DFT results

[DFT-PBE] cubic FeBe3 [Pm-3m, No. 221]: volume = 8.5 Å³ per atom
[DFT-r2SCAN] monoclinic Ba3As2S8 [C2, No. 5]: net moment = 0.00 μB per atom
[r2SCAN+rVV10] TlSbSe2 [P4/mmm]: volume = 25.4 Å³ per atom [measured: TlSbSe2 (Cmmm): volume 28.21 Å³/atom (diffraction)]
[DFT-r2SCAN] hexagonal LiSrPdH3 [P63/mmc, No. 194]: density = 4.30 g/cm³, energy above competing phases = 50 meV/atom, cohesive energy = 2.93 eV/atom
[DFT-PBE] NaBe4As3 [Cmcm]: net moment = 0.00 μB per atom
[r2SCAN+rVV10] orthorhombic PbO [Pmn21, No. 31]: shear modulus = 12 GPa, Young's modulus = 32 GPa
[r2SCAN+rVV10] monoclinic CrReO5 [C2/c, No. 15]: density = 5.51 g/cm³, energy above competing phases = 185 meV/atom, cohesive energy = 5.51 eV/atom, states at Fermi level = 0.22 per eV per atom
[DFT-HSE06] monoclinic Lu2PaS4 [P2/m, No. 10]: calculated band gap = 0.00 eV
[DFT-PBE] tetragonal Na3NbSe4 [P-421c, No. 114]: energy of formation = -0.97 eV per atom
[PBEsol+DMFT at 600 K, paramagnetic] monoclinic KLa2NiO5 [P21/c, No. 14], double counting: following, kelvin: 600: gap of the paramagnet by DMFT = 1.6 eV, paramagnet's largest lasting local moment along one axis by DMFT = 1.1 μB, largest instantaneous local moment along one axis by DMFT = 1.36 μB
[r2SCAN+rVV10] monoclinic MgZn2BeTe4 [Pc, No. 7]: volume = 27.8 Å³ per atom
[r2SCAN+U] VOClF [Ima2]: energy of formation = -2.22 eV per atom
[the learned potential PET-OMATPES, at its own relaxed structure and not DFT's] trigonal ScCrIrO6 [P-31c, No. 163]: volume in a learned potential, at its own relaxed structure = 10.98 Å³ per atom, formation energy in a learned potential, at its own relaxed structures = -2.032 eV per atom, energy above rivals in a learned potential, at its own relaxed structures = 67 meV per atom
[DFT-r2SCAN] tetragonal Fe6RhAs [I4/mmm, No. 139]: net moment = 2.25 μB per atom
[DFT-r2SCAN] trigonal Co2Ir3Pd3 [P-3m1, No. 164]: net moment = 0.74 μB per atom
[DFT-r2SCAN] LiLuZnP2 [P3m1]: shear modulus = 63 GPa, Young's modulus = 150 GPa
[DFT-r2SCAN] tetragonal Ba3IBr2F3 [P4/nmm, No. 129]: density = 5.18 g/cm³, energy above competing phases = 2 meV/atom, cohesive energy = 4.77 eV/atom
[r2SCAN+U] tetragonal KYCo2O5 [P-421m, No. 113]: density = 4.89 g/cm³, energy above competing phases = 42 meV/atom
[r2SCAN+U] monoclinic RbCoF4 [P21/c, No. 14]: calculated least direct gap = 2.62 eV
[DFT-r2SCAN] hexagonal TaFeP [P-62m, No. 189]: density = 11.57 g/cm³, energy above competing phases = 83 meV/atom, cohesive energy = 5.98 eV/atom, states at Fermi level = 0.51 per eV per atom
[DFT-HSE06] BiCuF6 [R-3]: volume = 16.4 Å³ per atom
[DFT-HSE06] orthorhombic TlZn2GaTe4 [Ama2, No. 40]: calculated least direct gap = 2.31 eV
[DFT-r2SCAN] monoclinic Ba4S3Cl2 [C2/m, No. 12]: net moment = 0.00 μB per atom
[DFT-r2SCAN] Sr3Bi2Mn2O9 [Imm2] (remark: the magnetic order is undecided): largest atomic moment = 3.09 μB, magnetisation = 0.37 T, size of the spin polarisation at Fermi level = 50 %, lead of parallel spins over the best other order = 0.0 meV per magnetic atom
[r2SCAN+rVV10] CsZr2Cl9 [R3m]: net moment = 0.00 μB per atom
[r2SCAN+D4] monoclinic As2Te9Cl4 [C2, No. 5]: energy of formation = -0.28 eV per atom
[DFT-PBEsol] alpha-NaMnO2: net moment = 0.00 μB per atom
[DFT-r2SCAN] Ti [P6/mmm]: energy of formation = 0.00 eV per atom
[r2SCAN+U+rVV10] orthorhombic Sr3Co2O5Cl2 [Immm, No. 71]: density = 4.89 g/cm³, energy above competing phases = 9 meV/atom
[DFT-r2SCAN] tetragonal Fe3Co2 [I4/mmm, No. 139]: density = 8.25 g/cm³, energy above competing phases = 4 meV/atom, cohesive energy = 4.88 eV/atom, states at Fermi level = 0.34 per eV per atom
[DFT-r2SCAN] rhombohedral GaVO3 [R-3, No. 148]: largest atomic moment = 1.52 μB, magnetisation = 0.47 T, lead of parallel spins over the best other order = 0.6 meV per magnetic atom
[DFT-r2SCAN] tetragonal Sr2Nb3O9 [P4/mmm, No. 123]: density = 5.22 g/cm³, energy above competing phases = 13 meV/atom, cohesive energy = 6.58 eV/atom, states at Fermi level = 0.26 per eV per atom